Simulation summary

When monoclinic Ti3Se2S4 (space group C2/m) (under 1 GPa) is calculated with rVV10, the cell volume per atom is 20.1 Å3/atom.

We ran r2SCAN+rVV10 on tetragonal Cu2CdGeTe4 (space group I-42m) (under 2 GPa) and found that its theoretical E_gap is 0.20 eV.

When tetragonal Sr4NiAu (space group P4/mmm) is calculated with DFT-PBEsol, the ΔEf is -0.17 eV per atom.

We ran r2SCAN+rVV10 on gray selenium and found that its cell volume per atom is 26.9 Å3/atom. Experiment gives Se (P3121) a volume of 27.10 Å³/atom (diffraction).

When trigonal InGa4AlSb6 (space group P3m1) is calculated with DFT-HSE06, the electron band mass is 0.04 m₀.

When Cd2Zn2S3Se (space group Cmm2) (+1.2% uniaxial strain along [010]) is calculated with Stillinger-Weber (force field), the cell volume per atom is 23.1 Å3/atom.

We ran r2SCAN+rVV10 on ZrCo2As2 (space group I4/mmm) (on the lattice of ZrCo2P2) and found that its DOS near EF (about ±0.2 eV) is 0.311 states/eV per atom, its near-EF spin polarization is -13.24 % and its maximum site-projected spin moment is 0.664 μB.

We ran DFT-r2SCAN on orthorhombic LiSc2In (space group Cmcm) and found that its cell volume per atom is 21.6 Å3/atom.

We ran DFT (LDA) on orthorhombic Nb3Mo5 (space group Cmmm) and found that its DOS near EF (about ±0.2 eV) is 0.563 states/eV per atom.

We ran DFT-PBEsol on scheelite strontium tungstate and found that its unit-cell edge length a is 5.419 Å, its lattice parameter c is 11.84 Å, its crystal density is 6.408 g/cm3, its average nearest-neighbor distance ⟨dNN⟩ is 1.925 Å and its closest interatomic contact involving tungsten is 1.798 Å. In experiments on it, a = 5.417, c = 11.951 Å (powder, diffraction) and the density is 6.35 g/cm³ (scheelite, calculated from X-ray cell).

We ran DFT-HSE06 on cubic TiPtCuIn (space group F-43m) and found that its cell volume per atom is 15.8 Å3/atom.

We ran DFT-PBEsol on tetragonal Ti2Pt2InBi (space group I-42d) and found that its Debye temperature from elastic constants is 255.7 K.

We ran r2SCAN+D4 on monoclinic Ca6SeS4 (space group C2/m) (remark: doubtful) and found that its electron band mass is 0.61 m₀.

When tetragonal BaAgGaSn2 (space group I-4m2) is calculated with SCAN+rVV10, the theoretical E_gap is 0.00 eV.

When ScRhNiIn (space group F-43m) is calculated with DFT-HSE06, the cell volume per atom is 15.9 Å3/atom.

We ran DFT-r2SCAN on orthorhombic tantalum pentoxide (space group Cmmm) (initially P2/m) and found that its cell volume per atom is 13.8 Å3/atom. Experimentally, Ta2O5 (Pmmm) has a volume of 12.73 Å³/atom (diffraction).

When MgGa3O (space group Pm-3m) is calculated with DFT-HSE06 (remark: without LO-TO splitting), the highest-frequency Γ mode without LO–TO splitting is 160 cm-1.

When cubic YZrLi2 (space group Fm-3m) is calculated with DFT-PBEsol, the ΔEf is 0.34 eV per atom.

We ran MS-PBEl on orthorhombic VMo5 (space group Cmmm) and found that its DOS near EF (about ±0.2 eV) is 0.514 states/eV per atom.

We ran DFT-r2SCAN on gallium nitride ([0001]–[1-100] shear strain: +1.5%) and found that its average nearest-neighbor distance ⟨dNN⟩ is 1.947 Å, its minimum first-shell distance around Ga is 1.946 Å and its d_max from Ga to its first coordination shell is 1.956 Å.

When cubic Pd3Ag (space group Pm-3m) (-2.25% equibiaxial strain in (001)) is calculated with DFT-HSE06, the DOS near EF (about ±0.2 eV) is 0.733 states/eV per atom and the mean in-plane stress σ∥ (positive = tensile) is -3.419 GPa.

We ran HSE12 on tetragonal NaAlSiSe4 (space group I-4) and found that its electron band mass is 0.76 m₀.

When YPdP (space group P63/mmc) (+1% biaxial strain in the (0001) plane) is calculated with OFR2, the cell volume per atom is 18.6 Å3/atom.

We ran DFT-PBEsol on monoclinic Sr2CaZn2P4 (space group C2/m) and found that its transverse wave speed cT in a polycrystalline solid is 3.071 km/s and its Debye temperature from elastic constants is 366.3 K.

We ran DFT-PBEsol on tetragonal bismuth oxyselenide (space group I4/mmm) and found that its cell volume per atom is 18.2 Å3/atom. Measurements on Bi2O2Se (I4/mmm) find a volume of 18.49 Å³/atom (diffraction).

When monoclinic Sc4Se3STe2 (space group C2) (under biaxial strain of +2% in the (010) plane, other dimensions fixed) is calculated with DFT-PBEsol, the wavenumber of the lowest-lying optical phonon at the Brillouin zone centre (negative if imaginary) is 28.96 cm-1.

We ran DFT (LDA) on tetragonal NaLiSc2Se4 (space group I-4) and found that its cell volume per atom is 26.9 Å3/atom.

We ran LMBJ on hexagonal HgZnSSe (space group P63mc) and found that its theoretical E_gap is 1.45 eV.

We ran DFT-r2SCAN on monoclinic InAl3N3As (space group Pm) (under 4 GPa) and found that its DOS near EF (about ±0.2 eV) is 0.044 states/eV per atom.

When trigonal TiMo3S2Se6 (space group P3m1) (-3% equibiaxial strain in (0001)) is calculated with r2SCAN+D3(BJ), the DOS near EF (about ±0.4 eV) is 0.154 states/eV per atom, the strain energy per atom is 27.05 meV/atom and the mean in-plane stress σ∥ (positive = tensile) is -7.440 GPa.

When orthorhombic Ba2Pt2Zn (space group Immm) is calculated with DFT-r2SCAN, the DOS near EF (about ±0.2 eV) is 0.570 states/eV per atom, the orientationally averaged unscreened plasma frequency is 4.145 eV and the direction-averaged ρλ is 16.43 10⁻¹⁶ Ω m².

We ran MACE-MPA-0 (machine-learned potential) on rhombohedral AlB6N4P3 (space group R3m) (+3% equibiaxial strain in (0001)) (remark: without LO-TO splitting) and found that its highest-frequency Γ mode without LO–TO splitting is 1051 cm-1.